| crystal | symmetry | method | atomic volume [Å³ per atom] | experiment |
|---|---|---|---|---|
| Si5GeC6 | P31m | GFN1-xTB (tight binding) | 11.8 | - |
| ordered Ba2.5Ca0.5NSb | I4/mmm | GGA-PBE | 32.0 | - |
| ZrTiCu2 | P4/mmm | GGA-PBE | 16.0 | - |
| cubic scandium mononitride | - | GGA-PBE | 11.5 | volume 11.39 Å³/atom (diffraction) |
| ZrTi2Si3O12 | P1 | GGA-PBEsol | 16.3 | - |
| ordered MoSe1.5Te0.5 | Cm | PBE+D3(BJ) | 20.8 | - |
| BeCoNiGe | F-43m | GGA-PBEsol | 10.3 | - |
| GaHfP2F | Amm2 | PET-MAD-S 1.6+D3(BJ) (machine-learned potential) | 18.5 | - |
| SnZrSr2O6 | I4/m | rigid-ion Morse (force field) | 13.8 | - |
| monoclinic silver(I) carbonate | - | GGA-PBE | 13.6 | volume 12.57 Å³/atom (diffraction) |
| HfZr | P-6m2 | GGA-PBE | 22.9 | - |
| Al4Sb3As | P-43m | DFT-LDA | 26.8 | - |
| B2PSb | P3m1 | GGA-PBE | 14.9 | - |
| CoNiAlAs | Pmc21 | DFT-LDA | 12.5 | - |
| ordered Mg0.5Zn0.5O | Pmn2_1 | PET-OMAD-S (machine-learned potential) | 11.9 | - |
| PtPdZn2 | Pmmm | GGA-PBEsol | 13.9 | - |
| Sn3HfS8 | C2/m | r2SCAN+D3(BJ) | 22.9 | - |
| Mg3AsSb | Pmm2 | PET-MAD-S 1.6 (machine-learned potential) | 26.3 | - |
| Ga3PAs2 | Imm2 | GGA-PBE | 22.7 | - |
| delta-gallium(II) selenide | - | SevenNet-l3i5+D3(BJ) (machine-learned potential) | 24.6 | volume 24.41 Å³/atom (diffraction) |
| TiTaW2 | Cmm2 | PET-OMAD-S (machine-learned potential) | 16.2 | - |
| CSi3 | C2/m | DFT-LDA | 14.6 | - |
| CSi11 | Pmm2 | GFN1-xTB (tight binding) | 19.9 | - |
| rock-salt potassium fluoride | - | GGA-PBEsol | 18.7 | volume 19.11 Å³/atom (diffraction) |